## orpiment (As<sub>2</sub>S<sub>3</sub>), under uniaxial strain of -2.4% in the [001] direction
revM11 results
computed electronic band gap: 7.68 eV
expt.: unstrained As2S3 (monoclinic alpha (orpiment), P21/c): band gap 2.7 eV (optical absorption)

## TiPd<sub>7</sub> [P-6m2]
r2SCAN+rVV10 results
density of states within about 0.2 eV of the Fermi energy: 1.016 states/eV per atom

## CaGeCl<sub>4</sub> [C2/m], at the lattice parameters of CaSnCl<sub>4</sub>
r2SCAN+rVV10 results
directional harmonic mean hole mass ⟨1/m<sub>h</sub>*⟩⁻¹: 1.318 mₑ

## L12 TiRh<sub>3</sub>, +1.2% biaxial strain parallel to (110)
GGA-PBEsol results
mean atomic volume: 14.0 Å³/atom
expt.: unstrained TiRh3 (Pm-3m): volume 13.96 Å³/atom (diffraction)

## Sr2AgO2Br [R-3m]
GGA-PBEsol results
formation energy: -2.07 eV atom⁻¹

## ScTiNi<sub>4</sub>Al<sub>2</sub> [P-6m2]
SevenNet-l3i5 (machine-learned potential) results
mean atomic volume: 13.9 Å³/atom

## TaVSi<sub>2</sub>As<sub>2</sub> [P4mm], +3.6% biaxial strain parallel to (110)
HSE results
computed electronic band gap: 0.00 eV

## SnF<sub>4</sub> [C2/c]
r2SCAN+D3(BJ) results
softest optical mode frequency at q = 0 (negative if unstable): 122.6 1/cm

## NaLi<sub>2</sub>Rh<sub>3</sub>Se<sub>6</sub> [R-3]
GGA-PBEsol results
remark: doubtful
directional harmonic mean hole mass ⟨1/m<sub>h</sub>*⟩⁻¹: 1.294 mₑ

## Cs<sub>2</sub>Au<sub>2</sub>SeS<sub>5</sub> [C2]
TPSS results
remark: doubtful: it includes the strain energy of another functional's geometry
formation energy: -0.45 eV atom⁻¹

## C<sub>9</sub>H<sub>11</sub>NO<sub>3</sub> [P1]
TASK results
average electron effective mass: 2.79 mₑ

## ScY<sub>2</sub>GaN<sub>4</sub> [Cmmm]
r²SCAN results
mean atomic volume: 12.9 Å³/atom

## Sc<sub>3</sub>BiSe<sub>2</sub> [Immm], at the lattice parameters of Sc<sub>3</sub>BiTe<sub>2</sub>
r²SCAN results
density of states within about 0.2 eV of the Fermi energy: 0.701 states/eV per atom

## Pt<sub>5</sub>Ni<sub>3</sub> [R-3m]
GGA-PBEsol results
formation energy: -0.05 eV atom⁻¹

## PbGeS<sub>2</sub>O<sub>8</sub> [R-3m]
r²SCAN results
directional harmonic mean hole mass ⟨1/m<sub>h</sub>*⟩⁻¹: 1.649 mₑ

## Ti8FeCo3In4 [P1], at 4 GPa
r²SCAN results
density of states within about 0.4 eV of the Fermi energy: 0.810 states/eV per atom